Crystal  Symmetry  Case  Functional  Remark  Result  expt.
cubic Ni3Sb4Th3  I-43d  -  r2SCANh  -  E_form -1.08 eV per atom  -
tetragonal B2GaMo2  I-4m2  -  r²SCAN  -  crystal density 8.49 g/cm3; energy above the lowest-energy combination of other phases 42 meV atom⁻¹; E_coh 5.66 eV per atom; N(EF) 0.25 per eV per atom  -
Ni2GeSi  Pmn21  -  r²SCAN  -  V/N 12.6 A^3/atom  -
LaBi5S8  Pm  -  r2SCAN+rVV10  -  E_form -0.65 eV per atom  -
Rh3In6Te  Fmm2  (331) surface  r²SCAN  -  surface energy σ 1.04 J/m2  -
triclinic GdGe39PS7Se32  P1  -  r²SCAN  -  E_form -0.21 eV per atom  -
In9Sn7PTe15  R-3m  -  r2SCAN+rVV10  -  E_form -0.30 eV per atom  -
tetragonal ordered BeSe0.5S0.5  I-42d  Li on the Be site  the study of a defect (r2SCAN, against HSE06's band edges, with one trapped carrier's self-interaction removed)  -  formation energy of the defect with the Fermi level at mid-gap, under growth conditions that favour it 0.34 eV  -
RbFeO3  Pnma  -  r²SCAN  -  B0 26 GPa  -
(111) orthorhombic Ca2HfO4 surface  Pbam  -  G₀W₀@r2SCAN, with the vacuum from r2SCAN  -  G₀W₀ ionization energy (IE) of the lowest-energy facet 6.56 eV; depth of the G0W0 conduction band minimum below the vacuum level at the most stable surface 0.29 eV  -
monoclinic CeFeGe2  P21/m  -  r²SCAN  -  E_form -0.52 eV per atom  -
monoclinic Cl4Cs2Ge  C2/m  -  HSE06  -  theoretical minimum vertical gap between the valence and conduction bands 4.71 eV; theoretical energy gap including spin-orbit interaction 4.57 eV  -
trigonal CuIrSn2  P-3m1  -  r2SCAN+rVV10  -  V/N 18.9 A^3/atom  -
Ni2TiSi2O8  P21  element: Li  the filling of voids (a learned potential's choice of filling)  -  lithium uptake in atoms per formula unit 1  -
monoclinic GaNa2ScSe4  P2/m  elements: metals  HSE06  -  lowest antisite pair formation energy 1.08 eV  -
monoclinic FeNi19O20  C2/c  -  r2SCAN+U  -  maximum local moment m_max 3.40 μB; volume magnetization μ0M 0.06 T; energy advantage of parallel spin alignment over the best alternative arrangement -106 meV per magnetic atom  -
RaBa(O2)2  P21/m  -  r2SCAN+rVV10 for the defects, against the other code's G0W0 band edges  -  Fermi-level limit for hole doping measured upward from the one-shot GW valence band top 1.05 eV  -
orthorhombic ordered ZrFeGe0.5Si0.5  Pmn21  -  r²SCAN  -  shear modulus μ 89 GPa; elastic modulus 222 GPa  -
trigonal Cs2Cu7Sb2  P321  -  vdW-DF3-opt2  -  V/N 25.1 A^3/atom  -
wurtzite-derived magnesium germanium nitride  -  -  r2SCAN+rVV10  -  magnetization M 0.00 Bohr magnetons per atom  -
(12-32) rhombohedral Co4Cu3Hf4Mg3Sb7 surface  R3  spin polarisation off  r²SCAN  may be polar  surface energy σ 1.54 J/m2  -
trigonal thorium disulfide  P-3m1  -  r2SCAN+D4  -  V/N 30.2 A^3/atom  ThS2 (Pnma): volume = 22.25 Å³/atom (diffraction)
monoclinic Al4Ge3O12  C2/c  -  r²SCAN  -  E_form -2.57 eV per atom  -
Li2CuZn  Fm-3m  (110) surface  r²SCAN  -  surface energy σ 0.76 J/m2  -